LDA predicts that a Te atom occupying a Br lattice site in Cs4Cl3Br (space group No. 47) (1 in every 4 substituted) (remark: doubtful) has a largest single-site spin moment (m_max) of 0.395 Bohr magnetons.

WC predicts that a thin (0001)-oriented layer of Gd2O3 (about 12 Å thick, with selenium in place of the outermost oxygen) has a largest single-site spin moment (m_max) of 6.881 Bohr magnetons.

PBEsol predicts that LiMnPO4 (space group No. 82) has a largest single-site spin moment (m_max) of 3.957 Bohr magnetons. Experiment gives LiMnPO4 (olivine, Pnma) an ordered moment of 4.29 μB (for Mn).

PBE+U predicts that a free-standing 2D crystal of ScFeCl6 has a largest single-site spin moment (m_max) of 4.116 Bohr magnetons.

revTPSS predicts that a sheet of SnGeCr2Te6 has a largest single-site spin moment (m_max) of 3.066 Bohr magnetons.

SCAN gives a free-standing 2D crystal of rhombohedral CrBr3 (1 monolayer) a largest single-site spin moment (m_max) of 2.973 Bohr magnetons.

r2SCAN+rVV10 predicts that Li2MnN2 (space group P-3m1) has a largest single-site spin moment (m_max) of 2.960 Bohr magnetons.

PBE gives the (001) surface of NiWO4 (space group P2/c) (5.0 Å film) a largest single-site spin moment (m_max) of 1.555 Bohr magnetons.

PBEsol predicts that the (10-10) facet of CoCu (space group No. 194) (thickness t = 8.5 Å) has a largest single-site spin moment (m_max) of 1.661 Bohr magnetons.

PBE gives the (001) facet of NaTmO2 (space group No. 141) (thickness t = 10.3 Å) a largest single-site spin moment (m_max) of 1.805 Bohr magnetons.

PBEsol gives Ba substituting for K (site 2 of 2) in K2MoO4 (space group P-1) (1 in 8) (remark: doubtful: two programs disagree under PBEsol) a largest single-site spin moment (m_max) of 0.492 Bohr magnetons.

rVV10 gives FeOCl (space group No. 13) a largest single-site spin moment (m_max) of 3.323 Bohr magnetons.

LDA predicts that a N atom occupying an O lattice site in a sheet of CdH2O2 (1 in every 14 substituted) has a largest single-site spin moment (m_max) of 0.682 Bohr magnetons.

PBE predicts that VNiSi (space group F-43m) has a largest single-site spin moment (m_max) of 0.808 Bohr magnetons.

PBEsol gives corundum-type Cr2O3 a largest single-site spin moment (m_max) of 2.132 Bohr magnetons. When it is measured, the ordered moment is 2.76 μB (corundum, for Cr, extrapolated to 0 K).

PBE predicts that double perovskite Sr2CuTeO6 (remark: doubtful) has a largest single-site spin moment (m_max) of 0.000 Bohr magnetons. Experimentally, Sr2CuTeO6 (I4/m) has an ordered moment of 0.69 μB (tetragonal double perovskite, powder, for Cu, 1.5 K, neutron diffraction).

LDA predicts that AgCrSTe (space group Cm) has a largest single-site spin moment (m_max) of 2.580 Bohr magnetons.

PBEsol gives CuAlSnO4 (space group Imma) a largest single-site spin moment (m_max) of 0.103 Bohr magnetons.

PBEsol0 gives Mn2NbVO7 (space group No. 8) a largest single-site spin moment (m_max) of 4.013 Bohr magnetons.

HSE06 gives a free-standing 2D crystal of 1T-CrTe2 (space group No. 164) (N = 3 layers) a largest single-site spin moment (m_max) of 3.230 Bohr magnetons.

PBEsol gives an O atom occupying a N lattice site (site 3 of 5) in W4CrN5 (space group No. 38) (with 10% oxygen) (remark: doubtful: differences from other cells or methods may come from unequal k-meshes, smearings or other settings) a largest single-site spin moment (m_max) of 1.647 Bohr magnetons.

PBEsol predicts that O substituting for F in CaF2 (space group Fm-3m) (1 in 16) (remark: doubtful) has a largest single-site spin moment (m_max) of 0.792 Bohr magnetons.

PBE predicts that a N atom occupying an O lattice site (site 4 of 4) in BaSrTi2O6 (space group No. 8) (with 16.7% nitrogen) (remark: doubtful) has a largest single-site spin moment (m_max) of 0.532 Bohr magnetons.

LDA predicts that spinel CdCr2Se4 has a largest single-site spin moment (m_max) of 2.787 Bohr magnetons.